Calculated properties

Li$_5$Tl$_2$ in R$\bar{3}$m
functional: r2SCAN
cell volume per atom: 18.5 A^3/atom
observed: volume = 18.71 Å³/atom (diffraction)

AcTe in Fm-3m
functional: PBEsol
cell volume per atom: 35.9 A^3/atom

Rb$_2$TlBiF$_6$ in R3
functional: r2SCAN+rVV10
cell volume per atom: 20.6 A^3/atom

LiHF2 in R-3m
functional: rev-vdW-DF2
cell volume per atom: 8.6 A^3/atom